{"formula": "Cu3Zn5Al3", "sg": "R3m, #160", "xc": "r²SCAN", "atomic volume [Å³/atom]": 13.7}
{"formula": "Cu2CdSiTeSe3", "sg": "Cm", "xc": "r²SCAN", "elastic shear modulus [GPa]": 25, "elastic modulus (E) [GPa]": 67}
{"formula": "Ge4Mo3N9", "sg": "R3m, #160", "xc": "r²SCAN", "ω_p,mid/ω_p,max (principal values)": 1, "planar-surface α_s [%]": 69, "luminous transmittance in daylight (200 nm film) [%]": 2, "quasi-static Q_LSPR (−ε_1/ε_2) at 555 nm": 0.00, "R at 555 nm [%]": 29, "555 nm reflectivity contrast between light polarizations [points]": 2}
{"formula": "K2CoO3", "sg": "Cmcm", "xc": "r2SCAN+U", "enthalpy of formation [eV atom⁻¹]": -1.40}
{"formula": "MgBr2", "sg": "P42/mnm", "xc": "a calculation of effective masses (r2SCAN on HSE06's structure, without spin-orbit coupling)", "vertical energy spacing from the valence band edge to the next band below [eV]": 0.35}
{"formula": "(0001)-oriented ordered In0.875Ga0.125Se surface", "sg": "R3m, #160", "xc": "r²SCAN", "surface energy σ [J m-2]": 0.03}
{"formula": "(112)-oriented CuAu-ordered GaSb0.5As0.5 surface", "xc": "r2SCAN+rVV10", "surface energy σ [J m-2]": 0.71}
{"formula": "CuFeSe2 (copper iron selenide)", "sg": "P-42m, #111", "xc": "r²SCAN", "elastic shear modulus [GPa]": 20, "elastic modulus (E) [GPa]": 51}
{"formula": "CrRu3B8", "sg": "Pmm2", "case": "spin-orbit: if heavy", "xc": "r2SCAN with the coupling to phonons", "Sommerfeld coefficient γ (r2SCAN, SOC-corrected where applicable) [mJ/(mol K²)]": 8.87}
{"formula": "Co8Ni", "sg": "I4/mmm, #139", "case": "double counting: fixed, bands: r2scan, kelvin: 600", "xc": "r2SCAN+DMFT at 600 K with a fixed double counting", "relative change in ρ at one-tenth of the assumed scattering rate [%]": 43, "κ_el (DMFT, PM phase, T = 600 K) [W m-1 K-1]": 52.1}
{"formula": "Al2Ti3Si2O13", "sg": "P31m, #157", "xc": "r²SCAN", "enthalpy of formation [eV atom⁻¹]": -3.15}
{"formula": "Rb4ZnSnBi2Te2", "sg": "Pccm", "case": "temperature: 300", "xc": "Boltzmann equation in PET-MAD, on a structure that the potential relaxed and DFT didn't", "coherence (tunnelling) conductivity normalised to total κ_L at 300 K (BTE, MLIP force constants) [%]": 16.66, "relative contribution of four-phonon processes to the scattering of heat-carrying modes at 300 K, from the Boltzmann transport equation with a machine-learned potential [%]": 12.6, "phonon MFP at 50% of cumulative κ_L at 300 K from the Boltzmann transport equation with an MLIP [nm]": 12.8, "lattice thermal conductivity κ_a at 300 K (Boltzmann transport, ML potential) [W m-1 K-1]": 0.47, "lattice thermal conductivity along the b axis at 300 K from the Boltzmann transport equation with a machine-learning potential [W m-1 K-1]": 0.28, "lattice contribution to the c-axis thermal conductivity at 300 K from Boltzmann transport theory with a machine learning potential (MLP) [W m-1 K-1]": 0.75}
{"formula": "TiPd3Pt4", "sg": "I4/mmm", "xc": "r²SCAN", "hyperbolic bandwidth [eV]": 0.00, "chroma √(a*² + b*²)": 4, "L*": 86, "CIELAB a*": 1, "b* component in CIE L*a*b* color space": 4, "smallest principal value of ħω_p [eV]": 2.73}
{"formula": "RhTeI", "sg": "R3m, #160", "xc": "HSE06+D3", "theoretical minimum vertical gap between the valence and conduction bands [eV]": 1.62, "theoretical band-gap energy (incl. SOC) [eV]": 0.19, "volumetric mass density [g/cm³]": 7.66, "signed distance to the hull of all other phases (positive above) [meV atom⁻¹]": 56}
{"formula": "CaSn4Te5", "sg": "I4/m, #87", "case": "temperature: 600, bands: hse06, carriers: electrons, doping: 19", "xc": "phonons at Γ and the response to a field (r2SCAN+rVV10)", "polar phonon effective energy ħω_eff [meV]": 15}
{"formula": "Ca6N2Te3", "sg": "R-3c, #167", "xc": "DD-r2SCANH with spin-orbit coupling", "difference between the lowest direct and fundamental band gaps (E_dir − E_g) in DD-r2SCANH [eV]": 0.00}
{"formula": "(100)-oriented WMoSe2S2 surface", "sg": "Pmc2_1, #26", "xc": "r2SCAN+rVV10", "surface energy σ [J m-2]": 1.53}
{"formula": "Ga2Ge2O7", "sg": "C2/m, #12", "xc": "HSE", "atomic volume [Å³/atom]": 11.2}
{"formula": "MgBeSe2", "sg": "I-42d", "case": "(102) surface", "xc": "r²SCAN", "VBM depth below vacuum [eV]": 6.33}
{"formula": "Zn2Ni2PdPtO8", "sg": "P222_1, #17", "case": "temperature: 300, grain: 50", "xc": "Boltzmann equation in r2SCAN+U", "mean phonon Γ/ω at 300 K (r2SCAN+U BTE) [%]": 0.76, "κ_C/(κ_P + κ_C) at T = 300 K (r2SCAN+U phonon BTE) [%]": 0.92}
{"formula": "ScMnCo4Al2", "sg": "R-3m", "case": "(01-15) surface", "xc": "r²SCAN", "vacuum work function [eV]": 4.21}
{"formula": "Fe2CoNi", "sg": "Fm-3m, #225", "case": "compare: mixture", "xc": "PBEsol against the same mixture relaxed again", "PBEsol energy relative to the mixture of competing phases [meV atom⁻¹]": 100}
{"formula": "(11-26)-oriented CoIrAl6 surface", "sg": "P-6m2, #187", "case": "spin-restricted", "xc": "r²SCAN", "surface energy σ [J m-2]": 1.49}
{"formula": "Na6Ni3Si34", "sg": "R-3m, #166", "case": "temperature: 300", "xc": "HSE", "remark": "without scattering by electrons; metallic, and in good metals electrons carry most of the heat; the lattice part leaves out scattering by electrons, so may be too high", "BTE-calculated κ_latt in the direction of easiest heat flow at 300 K (DFT-HSE06) [W m-1 K-1]": 6.04, "direction-averaged LTC in the isotopically pure limit at 300 K (phonon BTE at the HSE06 level) [W m-1 K-1]": 6.05, "phonon thermal conductivity along a at 300 K from the BTE with HSE06 force constants [W m-1 K-1]": 6.04, "lattice thermal conductivity along the b axis at 300 K from the Boltzmann transport equation with HSE06 [W m-1 K-1]": 6.04, "HSE06 lattice thermal conductivity κ_lat in the c direction at 300 K from the phonon Boltzmann equation [W m-1 K-1]": 5.89}
{"formula": "SrTi2O5", "sg": "Cmmm, #65", "xc": "r²SCAN", "atomic volume [Å³/atom]": 11.5, "expt.": "SrTi2O5 (Cmm2): volume 24.65 Å³/atom (diffraction)"}
{"formula": "(213)-oriented GeTe4 surface", "sg": "I-42d, #122", "xc": "r2SCAN+rVV10", "remark": "perhaps lowered by a distortion", "surface energy σ [J m-2]": 0.35}
{"formula": "La3Ru8B6", "sg": "Fmmm, #69", "xc": "r²SCAN", "net magnetic moment μ [μB per atom]": 0.00}
{"formula": "Mg2Fe3GeSi2N8", "sg": "P-4", "xc": "r²SCAN", "remark": "the magnetic order is undecided", "maximum atomic magnetic moment μ_max [μ_B]": 3.33, "magnetic polarization J [T]": 0.27, "absolute value of the spin polarization at E_F [%]": 100, "magnetic energy difference ΔE = E_other − E_FM (lowest-energy other order) [meV per magnetic atom]": -297}
{"formula": "fcc copper", "xc": "linear response in r2SCAN", "r2SCAN e-ph coupling parameter λ (incl. SOC correction, if any)": 0.13}
{"formula": "SbClF6", "sg": "C2/m, #12", "xc": "r2SCAN+rVV10", "B_0 [GPa]": 18}
{"formula": "YRh2In", "sg": "Fm-3m", "case": "(331) surface", "xc": "r²SCAN", "vacuum work function [eV]": 3.52}
{"formula": "GeO2 (germania)", "sg": "P-31m, #162", "case": "temperature: 300", "xc": "r²SCAN", "c-axis phonon thermal conductivity κ_ph at T = 300 K (Boltzmann transport equation, r²SCAN meta-GGA) [W m-1 K-1]": 25.06, "r2SCAN gain in phonon thermal conductivity at 300 K with all elements monoisotopic [%]": 3.4, "expt.": "GeO2 (P42/mnm): thermal conductivity 52.9 W/(m K) (film, 1100 nm, along c, 300 K, time-domain thermoreflectance)"}